First-principles data

Calculations on HMnOBr (Cmc21) with r²SCAN yield a density of 4.266 g/cm³, a mean distance to the nearest neighbour of 1.719 Å, a lattice constant a of 3.588 Å, a lattice constant b of 6.207 Å, a lattice constant c of 10.62 Å and a mean distance from the Br site to its 6 nearest neighbours of 2.747 Å.

With r²SCAN, we obtain for brookite (TiO2) (under biaxial strain of +1.5% in the (001) plane) a hole mass (harmonic mean over directions) of 1.575 m_e, an energy relative to the unstrained cell of 4.629 meV/atom and a mean in-plane stress, positive in tension of 4.845 GPa. Measurements on unstrained TiO2 (anatase, I41/amd) find a hole mass of 0.8 m_e (298 K).

With rVV10, we obtain for oxammite (C2H10N2O5) (4 GPa) (remark: doubtful: two programs disagree under rVV10) a hole mass (harmonic mean over directions) of 4.163 m_e.

With r²SCAN, we obtain for Ba4Mg3Li (P4/mmm, No. 123) a computed band gap of 0.00 eV.

Calculations on In2Ga2Te3S (Cmmm, No. 65) with r²SCAN yield a volume of 29.3 Å³/atom.

With GGA-PBEsol, we obtain for CuInSeS (Cc, No. 9) (ordered P1 structure with 67% unlike-atom pairs) (remark: doubtful: the gap is so narrow that the bands may be crossed or inverted) a computed band gap of 0.05 eV. When CuInSeS (alloy, I-42d) is measured, the band gap is 1.2 eV.

Calculations on Zn2CuGaSe4 (Pmm2, No. 25) with GGA-PBEsol yield a volume of 22.2 Å³/atom.

With PET-OMAD-S (machine-learned potential), we obtain for La3Pd4Ga4 (Immm, No. 71) (remark: doubtful: it relaxed to a cell whose proportions differ from the given one's by over 8%) a lowest optical phonon at the zone centre (negative if imaginary) of 37.09 cm⁻¹.

Calculations on CsLiCdSe2 (Cm) with r²SCAN yield a volume of 29.1 Å³/atom.

With GGA-PBEsol, we obtain for Y3CoZn2 (P4/mmm, No. 123) a volume of 20.5 Å³/atom.

Calculations on Bi2WO6 (Aea2, No. 41) (under biaxial strain of -1% in the (100) plane) with HSE yield a lattice constant a of 5.514 Å, a lattice constant b of 16.52 Å, a lattice constant c of 5.488 Å, a density of 9.269 g/cm³, a mean distance to the nearest neighbour of 1.966 Å and a shortest distance from O to its first shell of neighbours of 1.783 Å. In experiments on Bi2WO6 (Aea2), a = 5.461 Å (nanostructure, powder XRD, on the paper's own axes). In experiments on unstrained Bi2WO6 (Pca21), the density is 9.5 g/cm³.

Calculations on Cd2Y3 (P4/mmm, No. 123) (6 GPa) with GGA-PBEsol yield a computed band gap of 0.00 eV.

Calculations on K2ZnSe2 (Ibam) (on the lattice of K2MnSe2) with HSE yield a computed band gap of 2.98 eV. Measurements on unstrained K2ZnSe2 (Ibam) find a band gap of 3.4 eV (powder, diffuse reflectance).

Calculations on cubic antiperovskite Ba3SnO (under biaxial strain of +2.4% in the (110) plane) with rSCAN yield a volume of 33.8 Å³/atom. When unstrained Ba3SnO (Pm-3m) is measured, the volume is 32.34 Å³/atom (diffraction).

With GGA-PBEsol, we obtain for Ti6C3S2 (C2/m, No. 12) (under biaxial strain of -2% in the (100) plane) a density of states within about 0.4 eV of the Fermi level of 0.477 states/eV per atom, an energy relative to the unstrained cell of 9.712 meV/atom and a mean in-plane stress, positive in tension of -6.279 GPa.

Calculations on AgH2OCl (Pmma, No. 51) (under biaxial strain of +1% in the (001) plane) with r²SCAN yield a median energy of the optical transitions of 9.241 eV, an energy relative to the unstrained cell of 0.143 meV/atom and a mean in-plane stress, positive in tension of 0.274 GPa.

With MACE-MPA-0 (machine-learned potential), we obtain for ZnBAsO5 (P3121, No. 152) (remark: without LO-TO splitting) a top optical phonon of 1142 cm-1.

With SG4, we obtain for Ti6CuTe2 (P-62m, No. 189) an energy of formation of -0.43 eV/atom.

Calculations on hexagonal diamond Si (P63/mmc) with DFT-LDA yield a volume of 19.9 Å³/atom. Experiment gives Si (Fd-3m) a volume of 20.02 Å³/atom (298 K, diffraction).

Calculations on Ti2Zr2O (P4/mmm, No. 123) ((110) biaxial strain, ε∥ = +1.6%, ε⊥ = 0) with r²SCAN yield a computed band gap of 0.00 eV.

Calculations on ordered Nb0.375Ta0.625 (P4/mmm, No. 123) with r2SCAN+rVV10 yield a density of states within about 0.2 eV of the Fermi level of 1.343 states/eV per atom.

With r²SCAN, we obtain for BaIrCu2 (R-3m) a density of 8.793 g/cm³, a mean distance to the nearest neighbour of 2.625 Å, a lattice constant a of 4.298 Å, a lattice constant c of 16.17 Å and a mean distance from the Ir site to its 6 nearest neighbours of 2.500 Å.

Calculations on HfTiTe4 (C2/m) with r2SCAN+D3(BJ) yield a lattice constant a of 14.89 Å, a lattice constant b of 3.874 Å, a lattice constant c of 6.721 Å, a density of 7.062 g/cm³, a mean distance to the nearest neighbour of 2.803 Å and a β of the conventional cell of 116.7 °.

With vdW-DF2, we obtain for Sn3GeO8 (C222) a volume of 14.6 Å³/atom.

Calculations on CV2 (P-3m1, No. 164) with HSE yield a volume of 10.5 Å³/atom. Experimentally, CV2 (Pbcn) has a volume of 10.99 Å³/atom (diffraction).

Calculations on Rb2LiSbF6 (Fm-3m, No. 225) with GGA-PBEsol yield an energy of formation of -2.63 eV/atom.

With LDA (VWN), we obtain for Pt2Si3 (P63/mmc, No. 194) (+1% strain applied along the [11-20] axis) a density of states within about 0.2 eV of the Fermi level of 0.304 states/eV per atom.

With PBEsol+SOC, we obtain for Be5Fe (F-43m) (spins alternating (001) planes) a density of states within about 0.4 eV of the Fermi level of 0.589 states/eV per atom, a largest spin moment on one atom of 1.145 μB, a largest orbital moment on one atom, in size of 0.065 μB and an energy relative to the ferromagnetic start of 34.92 meV per Fe atom.

With mBEEF, we obtain for Zr5Ru4In (P4/mmm) (-2.4% uniaxial strain along [100]) a uniaxial stress, positive in tension of -5.758 GPa.

Calculations on Mg5Y (P6/mmm, No. 191) with MEAM (force field) yield a volume of 25.5 Å³/atom.

Calculations on Y5NiSe4 (I4/m, No. 87) (under biaxial strain of +2.4% in the (001) plane) with HSE yield a computed band gap of 0.00 eV.

Calculations on ordered Hf0.75Zr0.25Ru (C2/m, No. 12) with GGA-PBEsol yield a density of states within about 0.4 eV of the Fermi level of 0.305 states/eV per atom.